TaV5W4 (P4/mmm), (110) surface, 8.7 Å film
functional: r²SCAN
work function: 4.8 eV

ScLuS3 (Pnma)
functional: r²SCAN
remark: doubtful
mean electron effective mass: 2.05 m_e

Au-Ag-Zn compound AuAg₆Zn₂ (C2/m, No. 12), (110) face, 11.4 Å film
functional: HISS
work function: 4.1 eV

BeZnSe₂ (beryllium zinc selenide) (Cm, No. 8), neutral V_Be (site 2 of 2), 32-atom cell, from the pure elements
functional: PBEsol
remark: doubtful
formation energy: 3.4 eV

Ta-Au compound TaAu₅ (P-62m, No. 189), (10-10) face, 12.8 Å film
functional: r²SCAN
density of states within about 0.2 eV of the Fermi level: 0.565 states/eV per atom

Sr-Au-Ga compound Sr₂Au₃Ga₆ (P-62m, No. 189)
functional: HISS
theoretical band gap: 0.0 eV

tetragonal LiLuF₄, (101) face, 9.2 Å film
functional: OFR2
ionization energy: 7.6 eV

CdF₂ (cadmium fluoride) (P4₂/mnm, No. 136)
functional: GLLB-SC
theoretical smallest direct gap: 5.835 eV
expt.: CdF2 (Fm-3m): smallest direct gap = 8.7 eV

Sn₂BiSbSe₆ (R3, No. 146)
functional: r2SCAN0
median energy of the optical transitions: 4.429 eV

TiVO₃ (titanium vanadium oxide) (R3c, No. 161)
functional: HSE06
remark: not the ground state
theoretical band gap: 0.7 eV

Ti-Mn-Fe compound Ti₃MnFe₂ (P4/mmm, No. 123), neutral V_Ti (next to 8 Fe), 24-atom cell
functional: PBEsol
mean outward shift of the defect site's first shell of neighbours: 0.013 Å
largest shift of a host atom: 0.142 Å

CaAuSb (calcium gold antimonide) (P6₃mc, No. 186)
functional: PBEsol
bulk modulus: 65 GPa

Nb3As2P (Imm2), neutral Nb vacancy (site 2 of 4), 36-atom cell
functional: HSE12
density of states within about 0.4 eV of the Fermi level: 0.285 states/eV per atom

Ba5Se3STe (Cm)
functional: PBEsol
formation energy: -2.0 eV/atom

Cd₃ZnS₄ (cadmium zinc sulfide) (Amm2, No. 38), neutral Oᵢ, 32-atom cell
functional: HSE06
theoretical widest gap near the Fermi level: 2.299 eV
theoretical gap between filled and empty levels: 2.299 eV

GeSiC (Cm, No. 8), B_C (site 1 of 2), 1 in 12
functional: r2SCAN+D3(BJ)-ATM
density of states within about 0.4 eV of the Fermi level: 0.089 states/eV per atom

Bi₃GaS₃Te₂Se (Pm, No. 6)
functional: r2SCAN+rVV10
remark: doubtful
mean electron effective mass: 0.43 m_e

WTi2IrO8 (Cmm2), F substituting for O (site 2 of 4), 3.12% F
functional: r²SCAN
lattice constant a: 6.648 Å
lattice constant b: 6.660 Å
lattice constant c: 5.848 Å
mean distance from the doped site to its 3 nearest neighbours: 2.112 Å
change in volume per atom: 0.446 %

WPt6Au (P4/mmm), Pd substituting for Au, 1 in 4
functional: r²SCAN
lattice constant a: 3.967 Å
lattice constant c: 7.855 Å
mean distance from the doped site to its 12 nearest neighbours: 2.824 Å
change in volume per atom: -0.532 %

CsNaCd₂Sb₂ (cesium sodium cadmium antimonide) (P-3m1, No. 164), Bi_Sb, 1 in 8
functional: r2SCAN+SOC
density of states within about 0.4 eV of the Fermi level: 0.069 states/eV per atom

hexagonal perovskite Ba₃CaRu₂O₉, neutral Caᵢ, 30-atom cell
functional: PBEsol+DMFT
remark: not the ground state; doubtful: the result may owe much to the strain of another method's geometry
largest lasting moment of a d shell in the paramagnet: 1.617 μB
largest instantaneous moment of a d shell: 2.159 μB

ilmenite-type LiNbO₃, Se_Nb, 1 in 8
functional: GW (G₀W₀@r2SCAN)
theoretical widest gap near the Fermi level: 2.507 eV
theoretical gap between filled and empty levels: 1.917 eV
expt.: undoped LiNbO3 (R3c): band gap = 4.0 eV (approximate)

Sc2HfIn3 (P4/mmm), neutral In vacancy (next to 4 In and 8 Sc), 24-atom cell, from the pure elements
functional: PBEsol
formation energy: 2.3 eV

Ba-Mg-Zn-Al compound Ba₂MgZn₃Al₄ (P-4m2, No. 115), neutral Alᵢ, 30-atom cell
functional: HSE06
density of states within about 0.4 eV of the Fermi level: 0.338 states/eV per atom